Calculated properties

Within GGA-PBEsol, Zr<sub>4</sub>C<sub>5</sub> (space group I4/m) (lattice parameters set to Ti<sub>4</sub>C<sub>5</sub> values) is found to have a density of electronic states g(E) within roughly 0.2 eV on either side of the Fermi level of 0.335 states/eV per atom.
Within GGA-PBEsol, MoRu4Co (space group R3) (+1.6% biaxial strain in the (0001) plane) (remark: without LO-TO splitting) is found to have an ω<sub>max</sub>(Γ) of 254 cm^-1.
Sr<sub>2</sub>SeH<sub>2</sub> (space group I4/mmm) (under +6.75% shear between [110] and [001]) was studied in LDA, where its calculated band gap equals 2.10 eV.
Within M06-SX, ordered Mg<sub>0.5</sub>Cd<sub>0.5</sub>S<sub>0.5</sub>Se<sub>0.5</sub> (space group P3m1) is found to have a calculated band gap of 2.33 eV.
Within HSE06+D3, ordered RhClI<sub>0.5</sub>Br<sub>1.5</sub> (space group P1) is found to have a maximum zone-centre phonon frequency ω<sub>max</sub> of the modelled cell of 308.8 cm^-1 and a ΔH<sub>mix</sub> relative to RhClI<sub>2</sub> (C2/m) and RhClBr<sub>2</sub> (C2/m) of 3.265 meV atom⁻¹.
In experiments on AlCsO2 (Fd-3m), the volume is 16.60 Å³/atom (diffraction). Within LDA, AlCsO<sub>2</sub> (space group I4<sub>1</sub>/amd) is found to have a cell volume per atom of 16.2 Å³ per atom.
CuScMgTe<sub>3</sub> (space group P2<sub>1</sub>/m) was studied in HSE, where its calculated band gap equals 1.06 eV.
Zn<sub>2</sub>Pt<sub>2</sub>LaSr (space group P-3m1) was studied in revTPSS, where its cell volume per atom equals 22.2 Å³ per atom.